Computed values

| Crystal | Symmetry | Case | Functional | Remark | Result | lab value |
|---|---|---|---|---|---|---|
| Lu₂TaSnC₂ | P6₃/mmc, No. 194 | - | r2SCAN meta-GGA | - | net magnetic moment μ 0.00 Bohr magnetons per atom | - |
| NdTmO₂Te | I4mm, No. 107 | - | r2SCAN meta-GGA | - | cell volume per atom 19.7 Å³/atom | - |
| Be2Si2C3 | P-4m2 | - | r2SCAN meta-GGA | - | cell volume per atom 8.8 Å³/atom | - |
| In₄AsP₃(110) | Pmn2₁, No. 31 | - | r2SCAN+rVV10 | - | specific surface energy 0.73 J m-2 | - |
| RhTaO₄ | Cmm2, No. 35 | - | r2SCAN meta-GGA | - | ε_elec from r2SCAN 7.59 | - |
| CaAg3F6 | Cmmm | - | r2SCAN meta-GGA | - | density ρ 5.03 g/cm^3; energy above the convex hull of competing phases 62 meV per atom; cohesive energy per atom 3.68 eV per atom | - |
| CaSiP₂ | I4̄2d, No. 122 | - | HSEsol | - | cell volume per atom 21.1 Å³/atom | - |
| Ti₇SnNb₄O₂₆ | P2/m, No. 10 | - | r2SCAN meta-GGA | - | density ρ 4.22 g/cm^3; energy above the convex hull of competing phases 40 meV per atom; cohesive energy per atom 6.58 eV per atom | - |
| Sc₁₀RuRhPd₆CuHg | P4/nmm, No. 129 | species: O2 | r2SCAN meta-GGA | - | energy release (−ΔE) on reactive uptake of O₂ 12.44 eV per molecule; first-step O₂ uptake by mass 1.0 % | - |
| BaSrZrO4 | P-421m | - | r2SCAN meta-GGA | - | computed band gap 3.79 eV | - |
| face-centered cubic Ag | - | - | r2SCAN meta-GGA | - | net magnetic moment μ 0.00 Bohr magnetons per atom | - |
| Zn₈Ti₁₂N₉ | P3̄, No. 147 | - | r2SCAN meta-GGA | - | E_form -1.28 eV per atom | - |
| CsHf₂Te₃Se | P2₁/m, No. 11 | - | r2SCAN+rVV10 | - | cell volume per atom 35.0 Å³/atom | - |
| Cs₂Rb₂Hf₅O₁₂ | P3̄, No. 147 | - | r2SCAN+rVV10 | - | density ρ 7.47 g/cm^3; cohesive energy per atom 6.55 eV per atom | - |
| La₆O₈(O₂) | C2/m, No. 12 | (100) slab | r2SCAN meta-GGA | - | specific surface energy 0.85 J m-2 | - |
| CuSi | Cmcm, No. 63 | - | r2SCAN meta-GGA | - | computed band gap 0.00 eV | - |
| BeZn₂Si₃As₆ | Pna2₁, No. 33 | - | r2SCAN meta-GGA | - | net magnetic moment μ 0.00 Bohr magnetons per atom | - |
| Zr₂GeAsS₄ | P3̄m1, No. 164 | - | HSE06 hybrid DFT | - | cell volume per atom 26.0 Å³/atom | - |
| PbCu₁₆Be₇Ge₈Te₃₂ | P4̄, No. 81 | - | HSEsol | - | cell volume per atom 25.8 Å³/atom | - |
| SnO₂ | P2₁/c, No. 14 | - | HSE06 hybrid DFT | - | computed smallest direct gap 3.11 eV | SnO2 (rutile, P42/mnm): band gap 3.8 eV (powder, UV-vis-NIR diffuse reflectance) |
| SnClF2 | Cm | - | HSE06 hybrid DFT | - | computed band gap 4.22 eV | - |
| Rb₂AgVTe₄ | Fddd, No. 70 | neutral Ag-site vacancy, Ag-rich | r2SCAN+rVV10 | - | E_f 1.04 eV | - |
| Fe2CoPd3 | P4/mmm | interstitial H | r2SCAN meta-GGA | - | H–host binding energy for a single guest atom 0.14 eV; relaxation volume of one H interstitial 1.6 Å3; Δμ_tot of the cell upon incorporation of a single H atom -0.52 μ_B; net moment loss −ΔM on addition of one H atom 0.52 μ_B | - |
| Er₆MgGe₂S₁₄ | P3, No. 143 | H at an interstitial site | r2SCAN, against HSE06's band edges | 4f levels left out | donor depth below Ec 0.94 eV; depth of the deepest CTL from the closest band edge 0.94 eV; acceptor ionization energy ΔEA from the valence band edge 2.09 eV; defect formation energy of interstitial hydrogen in the +1 charge state for EF at the top of the valence band -0.41 eV | - |